Calculated properties

Formula  Space group  Case  Theory  Remark  Result  experiment
GeInSbSe4  No. 160  -  PBE+D3(BJ)  -  electronic density of states near the Fermi level (within about 0.2 eV) 0.363 states/eV per atom  -
spinel zinc indate  -  -1% uniaxial strain along [111]  PBE  -  length of lattice vector a 9.042 angstrom; crystal density 6.453 g/cm3; mean NN distance 2.095 angstrom; minimum first-shell coordination distance d_min of O 2.044 angstrom; first-shell O bond distance (max.) 2.208 angstrom; strain averaged over the two transverse directions 0.289 %  -
rhodium(III) oxide  No. 167  +1% biaxial strain in the (10-10) plane  MACE-MPA-0+D3(BJ) (machine-learned potential)  -  cell volume per atom 10.8 A^3/atom  -
SnTiBa2O6  No. 225  -  r²SCAN0  -  theoretical E_g (direct) 5.816 eV  -
gold  -  at 8 GPa  PBE+D3(BJ)  -  cell volume per atom 16.8 A^3/atom  Au (Fm-3m) at ambient pressure: volume 16.88 Å³/atom (293 K, diffraction)
Ni2GaSb  Pmn21  +2.4% biaxial strain in the (001) plane  PET-MAD-S 1.6 (machine-learned potential)  -  strain energy E_s 4.941 meV atom⁻¹; average in-plane stress (tensile positive) 1.927 GPa  -
4H-SiC  P63mc  -1% biaxial strain in the (10-10) plane  HSE06@PBE  -  theoretical E_g 3.15 eV  unstrained SiC (4H, P63mc): band gap 3.26 eV (below 5 K)
Pd6ZrGe3Si3  No. 187  -  r2SCAN  -  electronic density of states near the Fermi level (within about 0.4 eV) 0.460 states/eV per atom  -
K2TaNbO6  R3m  -0.75% biaxial strain in the (0001) plane  PBEsol  -  theoretical E_g (direct) 2.141 eV  -
ordered ZnGe0.5Si0.5N2  No. 4  -3% uniaxial strain along [100]  PBE  -  length of lattice vector a 5.236 angstrom; b 5.171 angstrom; c 6.478 angstrom; crystal density 5.443 g/cm3; mean NN distance 1.848 angstrom; minimum first-shell coordination distance d_min of Ge 1.855 angstrom  -
Ba3Ru2O7  I4/mmm  +2% uniaxial strain along [001]  PBEsol  doubtful  magnetization M 0.16 Bohr magnetons per atom  -
PdPtRb4F12  No. 166  -2.4% biaxial strain in the (0001) plane, other dimensions held  PET-OMat-S (machine-learned potential)  -  strain energy E_s 2.624 meV atom⁻¹; average in-plane stress (tensile positive) -0.989 GPa  -